DFT results

TiBiFe2O6 in R3, no. 146, +2.4% [1-100] uniaxial strain by PBEsol (remark: not the ground state) → mean atomic volume 12 Å3/atom
ZrV in Cmmm by vdW-DF-cx (remark: not the ground state) → mean atomic volume 18 Å3/atom
Fe4GeSi3 in R3, no. 146 by LDA → mean atomic volume 11 Å3/atom
Al3NAs2 in I-4m2, no. 119 by PBE+D3(BJ) → mean atomic volume 18 Å3/atom
RbScRu2O6 in I-42m, no. 121 by r2SCAN → mean atomic volume 12 Å3/atom
SnGe3O8 in C2/m, no. 12 by rigid-ion Morse (force field) → mean atomic volume 10 Å3/atom
AuSb2 (gold diantimonide) in Fm-3m, no. 225 by PBE+D3(BJ) → mean atomic volume 26 Å3/atom [expt.: volume 24.57 Å³/atom (diffraction)]
hexagonal cadmium telluride by PBE+D3 → mean atomic volume 35 Å3/atom [expt.: CdTe (F-43m): volume 34.01 Å³/atom (diffraction)]